* ordered W$_{0.5}$Mo$_{0.5}$S$_2$ (C2/m), two-dimensional (2D) nanosheet, 1 layer: optB86b-vdW calculated minimum direct band gap 1.798 eV [experiment: bulk W0.5Mo0.5S2 (alloy, 2H, P63/mmc): smallest direct gap 1.94 eV (80 K, reflectance spectroscopy)]
* NaCl-type MgSe, (001) surface, 8.2 Å film: GGA-PBE calculated minimum direct band gap 2.296 eV [experiment: bulk MgSe (zinc blende, F-43m): band gap 4.05 eV (300 K)]
* AuCu3O2 (R-3m), (0001) surface, 8.7 Å film: GGA-PBEsol calculated minimum direct band gap 0.301 eV
* ordered Ba$_{0.5}$Sr$_{0.5}$O (P4/mmm), (110) surface, 10.7 Å film: PBE0@PBE calculated minimum direct band gap 3.932 eV
* ordered In$_{0.5}$Ga$_{0.5}$Se (P3m1): r²SCAN calculated minimum direct band gap 0.759 eV
* HfS$_2$ (I$\bar{4}$2d), (110) surface, 5.8 Å film: PBE0@PBE (remark: doubtful: the cells may differ in a second way, such as a distortion that only some of them made, so their differences needn't come from the stated change) calculated minimum direct band gap 3.740 eV
* CuPt-ordered Ga$_{0.5}$Al$_{0.5}$As (R3m), (11$\bar{2}$0) surface, 16.0 Å film: r²SCAN calculated minimum direct band gap 1.577 eV
* BiSbSeTe2 (P2/m), sheet, 1 layer: PBE+D3(BJ) calculated minimum direct band gap 1.033 eV
* Sb$_2$Se$_2$Te (R$\bar{3}$m), two-dimensional (2D) nanosheet, 2 layers: HSE calculated minimum direct band gap 0.745 eV
* NbVO$_5$ (Cm), (010) surface, 5.6 Å film: LDA calculated minimum direct band gap 2.071 eV
* AlBN2 (R3m): r²SCAN calculated minimum direct band gap 4.628 eV
* In4NP3 (R3m), (11-20) surface, 6.1 Å film: GGA-PBEsol calculated minimum direct band gap 0.677 eV